C7H9NO2S (P1): theory against experiment

Volume
- calculated, HSE06+D3: 9.649 Å³/atom
- calculated, PET-OMAD-S+D3(BJ) (machine-learned potential): 9.197 Å³/atom
- calculated, r2SCAN+rVV10: 9.37 Å³/atom
- calculated, SevenNet-0+D3(BJ) (machine-learned potential): 9.164 Å³/atom
- calculated, rVV10: 9.522 Å³/atom
- calculated, r2SCAN+D3(BJ): 9.436 Å³/atom
- measured: 10.14 Å³/atom (295 K, diffraction)